First-principles data

rSCAN gives full-Heusler LiIrGa2 a DOS within ~0.2 eV of EF of 0.356 states/eV per atom and an average band velocity magnitude at EF of 8.732 10⁵ m/s. PBE predicts that MgGeN2 (R3m) (+2% biaxial strain in the (0001) plane) has a strain energy of 8.894 meV/atom and a mean biaxial stress (tension positive) of 5.602 GPa. PBE gives RuFeAl2 (P4/mmm) a DOS within ~0.2 eV of EF of 0.928 states/eV per atom, an average band velocity magnitude at EF of 3.466 10⁵ m/s and a spin polarization near EF of -49.78 %. PBE gives cobalt aluminide (P2_13) (+4.5% (111) biaxial strain, out-of-plane dimension fixed) a calculated Eg of 0.00 eV. In experiments on unstrained CoAl (Pm-3m), the band gap is 0 eV (metallic, no gap). PBEsol gives GeSi2O6 (C222) (under biaxial strain of +2.4% in the (100) plane) a CBM effective mass of 0.53 m_e. LDA predicts that LaLuAl2O6 (P-3m1) (remark: doubtful: it includes the strain energy of another functional's geometry) has an E_f of -3.44 eV/atom. r2SCAN+rVV10 predicts that AuAgSb3 (C2) has a DOS within ~0.2 eV of EF of 0.406 states/eV per atom. SevenNet-0 (machine-learned potential) predicts that manganese selenide (Fm-3m) (external pressure of 3 GPa) has a volume per atom of 19.2 A^3/atom. Experimentally, MnSe (P63mc) at ambient pressure has a volume of 24.70 Å³/atom (diffraction). PBE+D3(BJ) predicts that CaPbPI (Pmm2) has a lowest zone-center optical phonon frequency (negative if imaginary) of -33.81 cm⁻¹. PBEsol predicts that yttrium orthoaluminate (R-3c) (under biaxial strain of +1.5% in the (0001) plane) has a strain energy of 6.543 meV/atom and a mean biaxial stress (tension positive) of 7.131 GPa. PBEsol gives Sr2Pt2Cd (Immm) ([100]–[010] shear strain: +2.25%) a calculated Eg of 0.00 eV. PBE gives Y2Sc3AlN6 (Cm) an average Al-site bond length (6 nearest neighbors) of 2.250 Å.